[HSE06] Ba2ZnO2Cl2 in #139: theoretical least direct gap = 4.55 eV
[HSE06] Ca2Mg3ZnN4 in P-3m1: theoretical least direct gap = 2.88 eV
[HSE06] PbSnF8 in #65: theoretical least direct gap = 4.35 eV
[HSE06] CaGa2O4 (monocalcium gallate) in #11: theoretical least direct gap = 5.23 eV
[HSE06] Cs2SiSe3 in C2/m: theoretical least direct gap = 3.26 eV
[HSE06] delafossite copper scandium oxide in #166: theoretical least direct gap = 3.65 eV; vs observed: optical gap = 3.88 eV (3-layer polytype, powder, UV-vis absorption spectra)
[HSE06] β-tantalum oxide nitride: theoretical least direct gap = 3.36 eV; vs observed: smallest direct gap = 2.67 eV (powder, optical)
[HSE06] CuAlTeSe in #24: theoretical least direct gap = 1.84 eV
[HSE06] Al4CO4 in Cmc21: theoretical least direct gap = 4.98 eV
[HSE06] MgIn2Se4 (magnesium indium selenide) in #82: theoretical least direct gap = 2.30 eV
[rev-vdW-DF2] Cs3KCuCl5 in P4mm: theoretical least direct gap = 3.34 eV
[HSE06] SrTaAsS in #186: theoretical least direct gap = 0.72 eV
[r²SCAN] SrCa2Sb2 in #62: theoretical least direct gap = 1.09 eV
[r²SCAN] CsBa2PdH5 in #140: theoretical least direct gap = 1.23 eV
[HSE06] PoO2 (polonium(IV) oxide) in #225: theoretical least direct gap = 4.25 eV
[HSE06] LiAlS2 (lithium aluminum disulfide) in #1: theoretical least direct gap = 4.27 eV